cesium calcium orthophosphate (CsCaPO4) (space group P63, hexagonal); r²SCAN; ρ_calc: 3.29 g cm⁻³; formation energy ΔEcp relative to the most competing phases: 51 meV per atom; E_coh: 5.30 eV/atom
ThRhSn (space group P-62m, hexagonal), (11-21)-oriented surface; RPBE; RPBE ΔE_ads(*N): -1.20 eV
Tl2Sr3Pb2F12 (space group C2/m, monoclinic); r²SCAN; computed minimum direct energy gap: 4.40 eV
CaAu (space group P21/m), (001) surface; PBE; work function φ: 2.83 eV
Mg(HSeO3)2 (space group P21/c); r²SCAN+U, scaled to measurement; r²SCAN+U emission energy Eem of Mn²⁺: 1.66 eV
BaPbOI2 (space group C2/m, monoclinic); r²SCAN+rVV10; ρ_calc: 5.94 g cm⁻³; E_coh: 3.98 eV/atom
CsNi2S2 (space group I4/mmm, tetragonal); PBE; net spin moment: 0.27 Bohr magnetons per atom
AlSb, doped with 10^18.7 cm⁻³ Zn, grown at 680 °C with anion share 0.5; HSE (33% exact exchange) defect energies in mass action (remark: in holes, at the solubility limit); log10 of the doping limit in cm⁻³: 19.80
TlScS2 (space group P3m1, trigonal); r²SCAN+rVV10; computed minimum direct energy gap: 1.99 eV
titanium aluminium carbide 312 MAX phase; r²SCAN; formation enthalpy: -0.88 eV/atom
cristobalite-type boron arsenate; r²SCAN; computed VBM–CBM gap: 5.52 eV
CaAuP (space group P63/mmc, hexagonal); r²SCAN+rVV10; volume per atom: 20.5 Å^3/atom [experimental value: volume = 20.47 Å³/atom (diffraction)]
Rh3SbTe3 (space group Cm), (101) surface; RPBE; RPBE ΔE_ads(*O): 1.43 eV; OH adsorption energy (RPBE): 0.69 eV; RPBE adsorption energy difference ΔE_O − ΔE_OH: 0.74 eV
B2 rhodium aluminide (space group Pm-3m, cubic), (210)-oriented surface; r²SCAN; work function φ: 4.26 eV
LiYSi (space group P-62m), (20-21) surface; r²SCAN+rVV10; surface energy γ: 1.38 J/m2
Ba2AlTaO6 (space group Fm-3m), (110) surface; r²SCAN; IP: 6.03 eV
lithium bismuthate (LiBiO3) (space group R-3, rhombohedral), (0001)-oriented surface; HSE06, with the vacuum from r²SCAN+rVV10; ionisation potential at the HSE06 level: 8.18 eV; hybrid-functional (HSE06) electron affinity at the most stable facet: 5.51 eV
SrRe2P2 (space group I4/mmm, tetragonal); r²SCAN; ρ_calc: 9.08 g cm⁻³; E_coh: 5.30 eV/atom; DOS at the Fermi level: 0.666 per eV per atom
CuAlSiTe4 (space group I-4, tetragonal); r²SCAN+rVV10; ρ_calc: 5.24 g cm⁻³; formation energy ΔEcp relative to the most competing phases: 21 meV per atom; E_coh: 3.49 eV/atom [experimental value: CuAlSiTe4 (tetragonal): density = 4.86 g/cm³ (calculated from X-ray cell)]
Ba2ScSn2 (space group Cmmm, orthorhombic); r²SCAN; ρ_calc: 5.05 g cm⁻³; formation energy ΔEcp relative to the most competing phases: 68 meV per atom; E_coh: 3.65 eV/atom; DOS at the Fermi level: 0.27 per eV per atom
MgRhAs (space group Pnma, orthorhombic); r²SCAN; ρ_calc: 6.88 g cm⁻³; formation energy ΔEcp relative to the most competing phases: 71 meV per atom; E_coh: 3.98 eV/atom; DOS at the Fermi level: 0.44 per eV per atom
α-NaFeO2-type SrHfN2 (space group R-3m, rhombohedral); r²SCAN; net spin moment: 0.00 Bohr magnetons per atom
Rb4SnO4 (space group P-1, triclinic); r²SCAN; formation enthalpy: -1.62 eV/atom
Si: silicon with 1 C, 1 O and 2 Si added, structure af7629; our DFT code (PBEsol); energy referenced to the starting point: -0.72 eV
CsTlF2 (space group P21/c, monoclinic), (10-1)-oriented surface; r²SCAN+rVV10; surface energy γ: 0.20 J/m2
Zn paired with P in Ga30In6N36; HSE06 multiphonon capture (equal parabolas, linear coupling) plus radiative capture; log₁₀ of the hole capture coefficient Cp: -9.98 cm³/s
Pt2Te3 (space group Pmmn, orthorhombic); r²SCAN+D4; ρ_calc: 8.94 g cm⁻³; formation energy ΔEcp relative to the most competing phases: 219 meV per atom; DOS at the Fermi level: 0.24 per eV per atom
Pt3Sn (space group I4/mmm); r²SCAN; volume per atom: 16.4 Å^3/atom [experimental value: Pt3Sn (Pm-3m): volume = 16.00 Å³/atom (diffraction)]
NaLaS2 (space group P2/m); r²SCAN; formation enthalpy: -2.12 eV/atom
two-thirds Br-terminated, one-third H-terminated Ge(111) surface held at +0.5% strain; VASP (PBE) (remark: counted from the hydrogen-terminated face); change in surface stress (Δf): -0.432 N/m
Ba2CuO2Br (space group Pmmn, orthorhombic), (001)-oriented surface; r²SCAN+rVV10; IP: 3.94 eV
MgB2H2F6 (space group P-3, trigonal), gap: HSE06, wavelength: 589, thickness: 500; r²SCAN with independent particles and HSE06's gap, at long wavelengths; independent-particle refractive index in the long-wavelength limit: 1.35; IPA birefringence Δn(0) in the static limit: 0.005